Simulation summary

## Ti2ScTlS6 (Pmm2)
GGA-PBE results
lowest optical phonon at the zone centre (negative if imaginary): 32.57 cm⁻¹

## cristobalite-like germanium(IV) selenide (I-42d)
DFT-LDA results
remark: doubtful: it includes the strain energy of another functional's geometry
formation energy: -0.19 eV/atom
lab value: GeSe2 (phase not stated): formation enthalpy = -93.2 kJ/mol (single crystal, 298.15 K, mean of two discrepant calorimetric methods, uncertainty 12 kJ/mol, fluorine combustion)

## triiron tetraselenide (Fe3Se4) (C2/m), AFM, alternating (010) planes
DFT-LDA results
magnetic moment: 0.00 μB/atom
lab value: Fe3Se4 (C2/m): saturation moment per atom = 0.09857 μB (experimental value quoted from Adachi 1961)

## Al2NaKTe4 (I422), uniaxial strain ∥ [001]: -1.5%
GGA-PBEsol results
lowest optical phonon at the zone centre (negative if imaginary): 47.60 cm⁻¹

## ZnPbTe2 (R-3m)
GGA-PBEsol results
elastic constant C13: 40.83 GPa
elastic constant C33: 82.71 GPa
elastic constant C44: 30.12 GPa

## A-lanthanum(III) oxide, +3% equibiaxial strain in (0001)
PBE+D3(BJ) results
remark: without LO-TO splitting
highest zone-center phonon: 428 cm-1
lab value: unstrained La2O3 (P-3m1): highest zone-centre phonon = 408 cm⁻¹ (single crystal, Raman spectroscopy)

## BiFeSrBaO6 (F-43m)
HSE results
remark: not the ground state
magnetic moment: 0.31 μB/atom

## AlB7N8 (Cm)
PBE0@PBE results
calculated smallest direct gap: 5.984 eV

## cubic perovskite strontium tin oxide
r²SCAN results
Poisson's ratio (Hill average): 0.246
longitudinal speed of sound in a polycrystal: 6.952 km/s
transverse speed of sound in a polycrystal: 4.036 km/s
elastic Debye temperature: 560.6 K

## corundum-type indium sulphide, +0.8% equibiaxial strain in (0001)
GGA-PBE results
lattice constant a: 6.716 Å
lattice constant c: 17.76 Å
density: 4.680 g/cm³
mean distance to the nearest neighbour: 2.603 Å
shortest distance from S to its first shell of neighbours: 2.603 Å
longest distance from S to its first shell of neighbours: 2.742 Å
lab value: unstrained In2S3 (R-3c): a = 6.561, c = 17.57 Å (diffraction); unstrained In2S3 (β, I41/amd): density = 4.63 g/cm³ (300 K)

## Ti3Zr2N5 (C2/m), +0.75% equibiaxial strain in (001)
GGA-PBE results
calculated band gap: 0.00 eV

## cubic perovskite calcium tin oxide
AM05 results
volume: 13.1 Å³/atom
lab value: volume = 10.97 Å³/atom (diffraction)

## SiGe (P2/c)
r²SCAN results
density of states within about 0.2 eV of the Fermi level: 0.359 states/eV per atom

## marcasite-type RuAs2 (Pnnm)
GGA-PBE results
volume: 17.2 Å³/atom
lab value: volume = 16.61 Å³/atom (diffraction)

## TiPTe3 (R-3)
DFT-LDA results
density of states within about 0.2 eV of the Fermi level: 0.945 states/eV per atom
largest spin moment on one atom: 0.018 μB
spin polarisation near the Fermi level: 15.58 %

## CsBr (Pm-3m), on the lattice of CsCl
GGA-PBEsol results
mean electronic relative permittivity: 3.501
long-wavelength refractive index (mean over directions): 1.871
birefringence (extraordinary less ordinary index): 0.000
lab value: unstrained CsBr (CsCl structure, Pm-3m): electronic permittivity = 2.78 (290 K); unstrained CsBr (Pm-3m): refractive index = 1.669 (n infinity, electronic limit, no wavelength)

## RuHfCa2O6 (C2/m), lattice parameters set to Sr2HfRuO6 values
GGA-PBE results
magnetic moment: 0.20 μB/atom

## Cr3VSi4 (R3)
MACE-MPA-0 (machine-learned potential) results
shear modulus (Hill average): 91.02 GPa
Young's modulus (Hill average): 232.6 GPa
elastic constant C11: 276.4 GPa
elastic constant C12: 108.6 GPa
elastic constant C13: 118.2 GPa
elastic constant C33: 333.2 GPa

## CaMg2Bi2 (P-3m1), +1% uniaxial strain along [1-100]
r²SCAN results
volume: 30.2 Å³/atom
lab value: unstrained CaMg2Bi2 (P-3m1): volume = 29.57 Å³/atom (173 K, diffraction)

## HgCdSe2 (P3m1), -0.5% equibiaxial strain in (0001)
GGA-PBE results
energy relative to the unstrained cell: 0.392 meV/atom
mean in-plane stress, positive in tension: -0.393 GPa

## ZnBaAsF (P4/nmm)
r²SCAN results
lattice constant a: 4.235 Å
lattice constant c: 9.558 Å
density: 5.747 g/cm³
mean distance to the nearest neighbour: 2.607 Å
shortest distance from F to its first shell of neighbours: 2.631 Å
longest distance from F to its first shell of neighbours: 2.631 Å
lab value: a = 4.238, c = 9.528 Å (tetragonal ZrCuSiAs-type, 300 K, powder XRD)

## AlZnPd (F-43m)
GGA-PBEsol results
remark: without LO-TO splitting
highest zone-center phonon: 254 cm-1

## Pb5Ti3Mn2O15 (Pmm2)
PBE+U results
formation energy: -2.28 eV/atom

## ZrHfN2 (P4/mmm)
PW91 results
density of states within about 0.2 eV of the Fermi level: 0.321 states/eV per atom
mean Fermi velocity: 9.784 10⁵ m/s